DFT results

compound & symmetry & case & method & remark & result & experiment \\
\hline
211 MAX phase Nb$_2$AlC & - & S$_\text{C}$, 1 in 8 & r2SCAN & - & substitutional energy 1.52 eV & - \\
Ba$_4$PbSn$_3$O$_{12}$ & Im-3m & Al$_\text{Sn}$, 1 in 6 & r2SCAN & - & lattice parameter a 8.295 Å; average bond length at the dopant site (6 nearest neighbors) 1.990 Å; ΔV/V (per-atom volumes) -1.636 % & - \\
KC & I4$_1$/acd & P$_\text{C}$, 1 in 16 & N12 & - & total spin moment m$_s$ of the cell 1 μB; maximum atom-resolved spin moment 0.269 μB & - \\
AlB3N2P2 & Cm & sheet, 2 layers & HSE12 & doubtful & E$_{vac}$ − E$_{VBM}$ 6.18 eV & - \\
chalcopyrite ZnGeAs$_2$ & I-42d & W$_\text{Ge}$, 1 in 10 & LDA & - & total spin moment m$_s$ of the cell 0.005 μB; maximum atom-resolved spin moment 0.003 μB & - \\
Zr$_2$Pt$_2$TeS$_2$Se$_5$ & Pm & - & MS0 & doubtful: it includes the strain energy of another functional's geometry & formation energy -0.81 eV/atom & - \\
CaPtAuAl$_2$ & P4/nmm & - & HSE06 & - & density of states within about 0.2 eV of the Fermi energy 0.429 states/eV per atom & - \\
Pb7S2Te5 & P-1 & - & optB86b-vdW & - & calculated largest energy gap near the Fermi level 0.611 eV; calculated E$_{gap}$ (HOMO-LUMO) 0.611 eV & - \\
CaMgAl & P-62m & (10-10) surface plane, 20.3 Å film & r2SCAN & - & calculated electronic band gap 0.00 eV & - \\
Sc$_2$BiSbTe$_6$ & Pm & 2D slab, 2 layers & HSE06+D3 & - & average distance from each atom to its closest neighbor 2.925 Å; distance between the outermost atomic planes 17.51 Å; average interlayer distance d 10.39 Å & - \\
EuHgSnS$_4$ & Ama2 & Al$_\text{Hg}$, 1 in 4 & r2SCAN & - & density of states within about 0.4 eV of the Fermi energy 0.873 states/eV per atom; DOS spin polarization near E$_F$ 94.26 %; total spin moment m$_s$ of the cell 27 μB; maximum atom-resolved spin moment 6.766 μB & - \\
ZrTa$_2$AlC$_2$ & P6$_3$/mmc & V$_\text{Al}$ (q = 0), 48-atom cell & PBEsol & doubtful: the average over energy may be far from the value at the Fermi level itself, and can even change the other way & density of states within about 0.4 eV of the Fermi energy 0.347 states/eV per atom & - \\
Hf$_5$VNb$_2$Co$_4$ & I4/mmm & - & PBEsol & - & density of states within about 0.4 eV of the Fermi energy 1.023 states/eV per atom; DOS spin polarization near E$_F$ 13.96 %; maximum atom-resolved spin moment 1.038 μB & - \\
NbWRu2O8 & Pmmm & - & r2SCAN & - & lattice parameter a 2.939 Å; b 6.719 Å; c lattice constant 6.759 Å & - \\
MgTiCu4 & P4/mmm & neutral Cu vacancy (14-fold site), 24-atom cell & MS1 & - & density of states within about 0.4 eV of the Fermi energy 0.489 states/eV per atom; DOS spin polarization near E$_F$ 12.66 %; maximum atom-resolved spin moment 0.579 μB & - \\
ordered Ge$_{0.8}$Si$_{0.2}$ & I4$_1$/amd & V$_\text{Ge}$ (q = 0) (next to 4 Ge), 50-atom cell & TASK & - & calculated largest energy gap near the Fermi level 0.480 eV; calculated E$_{gap}$ (HOMO-LUMO) 0.000 eV & undoped Ge0.8Si0.2 (diamond, random alloy, Fd-3m): band gap = 0.85 eV (300 K) \\
IrAg$_2$Zn$_5$ & C2/m & N$_\text{i}$ (q = 0), 32-atom cell, from the pure elements & vdW-DF-cx & doubtful: it includes the strain energy of another functional's geometry & E$_{form}$ 1.06 eV & - \\
Cs$_4$HClBr$_2$ & P2/m & - & HSEsol & - & calculated largest energy gap near the Fermi level 4.213 eV; calculated E$_{gap}$ (HOMO-LUMO) 4.213 eV & - \\
MgZn2Te3 & Cmc21 & - & RS-DDH & - & calculated largest energy gap near the Fermi level 2.404 eV; calculated E$_{gap}$ (HOMO-LUMO) 2.404 eV & - \\
Ag$_5$Se & P-62m & - & rMS-RPBEl & - & calculated electronic band gap 0.00 eV & - \\
Sn$_2$Sb$_2$Te$_5$ & P-3m1 & Bi$_\text{Sb}$, 1 in 8 & HSE06 & - & calculated largest energy gap near the Fermi level 0.557 eV; calculated E$_{gap}$ (HOMO-LUMO) 0.557 eV & - \\
WRu$_5$ & P-62m & (10-10) surface plane, 16.3 Å film & r²SCAN+rVV10 & - & density of states within about 0.2 eV of the Fermi energy 0.994 states/eV per atom & - \\
Y$_2$Ta$_2$C$_3$ & P-1 & V$_\text{C}$ (q = 0) (next to 3 Ta and 3 Y), 35-atom cell & HSE03 & - & density of states within about 0.4 eV of the Fermi energy 0.375 states/eV per atom & - \\
1T-TiS$_2$ & - & Ge$_\text{Ti}$, 1 in 9 & PBEsol+DMFT & - & max. long-lived d moment (PM state) 0.010 μB; highest instantaneous on-site magnetic moment of the d electrons 1.445 μB & - \\
Cu$_2$SiSe$_4$ & I-42m & - & EV93 & - & density of states within about 0.4 eV of the Fermi energy 0.718 states/eV per atom & - \\
MnFe$_2$Co$_4$Pd$_2$ & P3m1 & Ni$_\text{Pd}$ (site 2 of 2), 12.5% Ni & MS-PBEl & - & density of states within about 0.4 eV of the Fermi energy 0.785 states/eV per atom; DOS spin polarization near E$_F$ -54.20 %; total spin moment m$_s$ of the cell 69.6 μB; maximum atom-resolved spin moment 3.431 μB & - \\
CuInBrI$_3$ & P1 & Cl$_\text{I}$ (site 3 of 3), 1 in 15 & HSE06 & - & calculated largest energy gap near the Fermi level 2.835 eV; calculated E$_{gap}$ (HOMO-LUMO) 2.835 eV & - \\
Pt$_3$TeS$_3$Se$_2$ & P3m1 & F$_\text{i}$ (q = 0), 36-atom cell & r²SCAN+D3(BJ) & - & density of states within about 0.4 eV of the Fermi energy 0.147 states/eV per atom & - \\
HfSnGe$_2$O$_8$ & Cmmm & (010) surface plane, 9.9 Å film & LDA & - & E$_{vac}$ − E$_{VBM}$ 7.33 eV & - \\
CsPdBr3 & C2/m & (010) surface, 21.4 Å film & HSE06 & - & specific surface energy 0.04 J m⁻² & - \\
Zn3Se2Te & Cc & (010) surface, 6.1 Å film & HSE06 & - & E$_{vac}$ − E$_{VBM}$ 6.17 eV & - \\
Al2AsSb & Cm & P substituting for Sb (site 2 of 3), 1 in 8 & r2SCAN & - & density of states within about 0.4 eV of the Fermi energy 0.260 states/eV per atom & - \\